Calculated properties

Task: estimate the r²SCAN result for copper.
Answer: Poisson's ratio (Hill average) 0.343, longitudinal speed of sound in a polycrystal 5.095 km/s, transverse speed of sound in a polycrystal 2.492 km/s and elastic Debye temperature 369.8 K
Experiment gives it a Poisson's ratio of 0.34 (fcc, 293 K), a longitudinal speed of sound of 4.76 km/s (293 K, ultrasonic), a transverse speed of sound of 2320 m/s (A1 (fcc)) and a Debye temperature of 315 K (fcc, mean value).

Task: estimate the GGA-PBEsol result for a (001) film of CdIn<sub>2</sub> (film thickness ~8 Å, {111}-oriented with respect to the parent cubic axes).
Answer: lattice constant a 3.368 Å, lattice constant b 5.669 Å, mean distance to the nearest neighbour 3.189 Å and height between the outermost atoms 5.144 Å

Task: estimate the revPBE result for ZnCdO2 (P-4m2) (remark: doubtful: the cell and its end members may not have kept one structure).
Answer: energy of mixing from ZnO and CdO in the F-43m structure 22.70 meV/atom

Q: What does r²SCAN give for a neutral H interstitial in Mg4SnSi3N8 (P-4) (32-atom cell, from the pure elements) (remark: doubtful: it includes the strain energy of another functional's geometry)?
A: The formation energy is 2.68 eV.

Task: estimate the GGA-PBE result for the (001) surface of rock-salt scandium monosulfide (7.7 Å thick film) (remark: doubtful: it includes the strain energy of another functional's geometry).
Answer: surface energy 0.40 J/m²

Task: estimate the GGA-PBE result for the (010) surface of Ge3Si6C (Cm) (7.5 Å film) (remark: doubtful: it includes the strain energy of another functional's geometry).
Answer: surface energy 1.25 J/m²

Q: What does r²SCAN give for arsenic substituting for tellurium (As<sub>Te</sub>) (site 4 of 4) in a sheet of ordered W<sub>0.5</sub>Mo<sub>0.5</sub>Te<sub>2</sub> (As doping level: 12.5%)?
A: The work function is 4.43 eV.

Q: What does HSE give for tetragonal ordered Zr<sub>0.5</sub>Ti<sub>0.5</sub>O<sub>2</sub> (I-4m2)?
A: The calculated band gap is 3.77 eV.
When Zr0.5Ti0.5O2 (alloy, Pbcn) is measured, the band gap is 3.65 eV (diffuse reflectance at room temperature).

Q: What does GGA-PBEsol give for a neutral tantalum antisite on the tin site (Ta<sub>Sn</sub>) in tetragonal Ba<sub>2</sub>TaSnO<sub>6</sub> (P4/mmm) (40-atom host supercell)?
A: The mean outward shift of the defect site's first shell of neighbours is -0.074 Å and the largest shift of a host atom is 0.158 Å.

Task: estimate the GGA-PBEsol result for Ga substituting for Si in CaAl2Si2 (P-3m1) (8.33% Ga).
Answer: density of states within about 0.4 eV of the Fermi level 0.192 states/eV per atom

Q: What does GGA-PBEsol give for the (001) surface of tetragonal Li<sub>4</sub>RhH<sub>4</sub> (I4/m) (6.1 Å thick film)?
A: The work function is 3.20 eV.

Task: estimate the LDA result for a sheet of 2H-lead(II) iodide (3-layer slab).
Answer: ionization potential 6.42 eV

Q: What does HSEsol give for hexagonal La<sub>3</sub>VO<sub>6</sub> (P-62m)?
A: The largest spin moment on one atom is 1.800 μB.

Q: What does GGA-PBE give for a neutral nitrogen monovacancy (V<sub>N</sub>) (site 2 of 3) in hexagonal ordered Ta<sub>0.2</sub>Nb<sub>0.8</sub>N (P-6m2) (40-atom host supercell)?
A: The density of states within about 0.4 eV of the Fermi level is 0.235 states/eV per atom.

Q: What does GGA-PBEsol give for a neutral germanium monovacancy (V<sub>Ge</sub>) in tetragonal Hf<sub>3</sub>Ge<sub>2</sub> (P4/mbm) (40-atom host supercell)?
A: The density of states within about 0.4 eV of the Fermi level is 0.687 states/eV per atom.

Q: What does rev-vdW-DF2 give for a neutral oxygen self-interstitial (O<sub>i</sub>) in rutile-type silicon dioxide (48-atom host supercell)?
A: The calculated widest gap near the Fermi level is 5.388 eV and the calculated gap between filled and empty levels is 5.388 eV.
Experimentally, undoped SiO2 (P42/mnm) has an optical gap of 8.75 eV (single crystal, 290 K, optical absorption threshold).